Computed values

LiMg6MnO8 in P4/mmm, -2% biaxial strain in the (100) plane; PBEsol; volume 9 Å3/atom
tetragonal GdIr₄Ge₂ in P4₂/mnm; PBE+U; volume 17 Å3/atom
monoclinic Cd₆SSe₅ in C2/m; PBE; volume 23 Å3/atom
Hf2ZrTiO8 in Cmm2, -3% uniaxial strain along [100]; PET-MAD-S 1.6 (machine-learned potential); volume 12 Å3/atom
tetragonal Ca₂TiSnO₆ in P4/mmm, at 12 gigapascals; r2SCAN; volume 12 Å3/atom
tetragonal ordered In₀.₅Al₀.₅Sb in P4̄m2, biaxial ε_∥ = -2.25%, (001) plane; PBE; volume 32 Å3/atom
Pt3Pb2TeS in R3m; PET-MAD-S 1.6 (machine-learned potential); volume 24 Å3/atom
rhombohedral ordered Mg₀.₅Cd₀.₅Se in R3m; LDA; volume 26 Å3/atom
HfZrGe2O8 in C222; SevenNet-0 (machine-learned potential); volume 13 Å3/atom
tetragonal GaAl₂P₃ in I4̄m2; GFN1-xTB (tight binding); volume 22 Å3/atom
tetragonal Fe (elemental iron) in I4/mmm; MACE-MPA-0 (machine-learned potential) (remark: doubtful); volume 10 Å3/atom [experimental value: Fe (Im-3m): volume 11.64 Å³/atom (10 K, diffraction)]
Ba3HfO5 in I4/mcm; SevenNet-0 (machine-learned potential); volume 19 Å3/atom
tetragonal Pb₂HfZrO₆ in P4/mmm; SevenNet-l3i5 (machine-learned potential); volume 15 Å3/atom
tetragonal MgCd₂ZnTe₄ in I4̄, biaxial ε_∥ = -0.5%, (001) plane; PBE; volume 34 Å3/atom
tetragonal Na₂SrGeS₄ in I4̄2m; r2SCAN; volume 24 Å3/atom [experimental value: Na2SrGeS4 (R3c): volume 23.15 Å³/atom (296 K, diffraction)]
trigonal ZrMo₃N₄ in P3̄m1; PBEsol; volume 10 Å3/atom